Computed values

DFT-r2SCAN gives GaMn$_{2}$Zr$_{3}$ (space group #123) an E$_{form}$ of -0.21 eV per atom.
DFT-r2SCAN gives HgCsF$_{6}$ (space group #12) a shortest Hg–F distance of 1.91 Å and a shortest Cs–F distance of 3.08 Å.
DFT-r2SCAN gives PtGe (space group #12) a ρλ along the worst axis of 29.3 ×10⁻¹⁶ Ω m².
DFT-r2SCAN predicts that Pd$_{3}$Ni (space group #221) has a mean Bader charge on nickel atoms of 0.36 e and a mean Bader charge on palladium atoms of -0.12 e.
DFT-r2SCAN gives GaCaGe (space group #194) an average Bader volume per Ca atom of 14.4 Å3, an average Bader volume per Ga atom of 21.9 Å3 and an average Bader volume per Ge atom of 30.1 Å3.
r2SCAN+rVV10 predicts that Na5I4Cl (space group I4/mmm) has a V/N of 30.8 Å³/atom.
DFT-r2SCAN gives SnRhPr (space group #189) a density of electronic states at ε$_{F}$ of 0.79 per eV per atom.
DFT-r2SCAN predicts that VHfAgO$_{5}$ (space group #15) has an electric field gradient V$_{zz}$ at V of 0.72 ×10²¹ V/m², an electric field gradient asymmetry η at the vanadium nucleus of 0.17, a V quadrupolar coupling constant C$_{Q}$ (absolute value) of 0.901 MHz and a highest V NQR frequency of 0.192 MHz.
DFT-r2SCAN predicts that La$_2$IrPdZn (space group P4/nmm) has an interband part of Im ε(ω) at a photon energy of 0.5 eV of 64, an interband part of Im ε(ω) at a photon energy of 0.75 eV of 38, an interband part of Im ε(ω) at a photon energy of 1 eV of 26, an interband part of Im ε(ω) at a photon energy of 1.25 eV of 21, an interband part of Im ε(ω) at a photon energy of 1.5 eV of 27 and an interband part of Im ε(ω) at a photon energy of 2 eV of 21.
DFT-r2SCAN predicts that AlIn$_{2}$RhSc$_{3}$Ge$_{2}$ (space group #38) has a 5p-projected electron count per In site in the occupied bands of 2.3, a centroid of the occupied In 5p PDOS (E$_{F}$ = 0) of -3.86 eV, a 3p-projected electron count per Al site in the occupied bands of 2.2, a centroid of the occupied Al 3p PDOS (E$_{F}$ = 0) of -4.06 eV, a 4s-projected electron count per Ge site in the occupied bands of 1.3 and a centroid of the occupied Ge 4s PDOS (E$_{F}$ = 0) of -9.40 eV.
r2SCAN+rVV10 predicts that Pb$_{2}$Ba$_{6}$NF (space group #225) has a shortest Ba–N distance of 2.67 Å, a shortest Ba–F distance of 2.84 Å and a shortest Ba–Pb distance of 3.90 Å.
r2SCAN+rVV10 gives 2H-NbTe$_{2}$ (space group #194) an average Bader volume per Nb atom of 16.0 Å3 and an average Bader volume per Te atom of 33.2 Å3.
DFT-r2SCAN predicts that Sr$_{2}$S$_{2}$O$_{7}$ (space group #8) has a conduction-band effective mass of 1.70 m_0.
DFT-r2SCAN gives Al$_{3}$ZnLa (space group #107) a spectral position of the reflectivity minimum of 470 nm and a reflectance at the dip of 58 %.
DFT-r2SCAN predicts that AgYSe$_{2}$ (space group #8) has an average Bader volume per Ag atom of 21.1 Å3, an average Bader volume per Y atom of 15.0 Å3 and an average Bader volume per Se atom of 31.0 Å3.
DFT-r2SCAN predicts that GaIr$_{2}$Mg (space group #225) (remark: metallic, and in good metals electrons carry most of the heat) has a κ$_{el}$ at 300 K from the Wiedemann–Franz relation of 260 W m⁻¹ K⁻¹, a ratio of bulk to shear moduli (K/G) of 1.91, a longitudinal sound velocity v$_{L}$ of 5.01 km/s, a shear wave velocity of 2.78 km/s, an average elastic wave velocity v$_{m}$ of 3.10 km/s, a Debye temperature (Θ$_{D}$) of 382 K and a κ$_{L}$,min of 1.0 W m⁻¹ K⁻¹.
DFT-r2SCAN gives CaCo2Ga2 (space group I4/mmm) a L* value of 79, a redness (a*) of -2, a CIELAB b* of 1 and a CIE 1976 a,b chroma of 2.
DFT-r2SCAN gives GaAgMg (space group #187) a mean Bader charge on magnesium atoms of 1.59 e, a mean Bader charge on silver atoms of -0.97 e and a mean Bader charge on gallium atoms of -0.62 e.
r2SCAN+rVV10 gives Ti$_{5}$InTe$_{8}$ (space group #12) an In 5s PDOS at E$_{F}$ (states/eV/In atom) of 0.015, an In 5p PDOS at E$_{F}$ (states/eV/In atom) of 0.13, a Ti 3d PDOS at E$_{F}$ (states/eV/Ti atom) of 0.87, a Te 5s PDOS at E$_{F}$ (states/eV/Te atom) of 0.005 and a Te 5p PDOS at E$_{F}$ (states/eV/Te atom) of 0.062.
DFT-r2SCAN gives CrTaTi (space group #74) a Ta quadrupolar coupling constant C$_{Q}$ (absolute value) of 971 MHz, a highest Ta NQR frequency of 203 MHz, an electric field gradient V$_{zz}$ at Cr of 1.00 ×10²¹ V/m², an electric field gradient asymmetry η at the chromium nucleus of 0.99, a Cr quadrupolar coupling constant C$_{Q}$ (absolute value) of 3.64 MHz and a highest Cr NQR frequency of 2.09 MHz.
r2SCAN+rVV10 gives NbMo2Te2Se4 (space group P3m1) a shortest Mo–Se distance of 2.55 Å and a shortest Nb–Te distance of 2.78 Å.
DFT-r2SCAN gives Zr$_{2}$Se (space group #12) a shortest Zr–Se distance of 2.76 Å.
r2SCAN+rVV10 gives C$_{8}$H$_{8}$N$_{2}$O$_{4}$ (space group #2) a V/N of 9.0 Å³/atom. Experiment gives C8H8N2O4 (P-1) a volume of 9.86 Å³/atom (298 K, diffraction).
DFT-r2SCAN predicts that CrV$_{2}$Ge (space group #131) has a ρλ along the worst axis of 24.7 ×10⁻¹⁶ Ω m².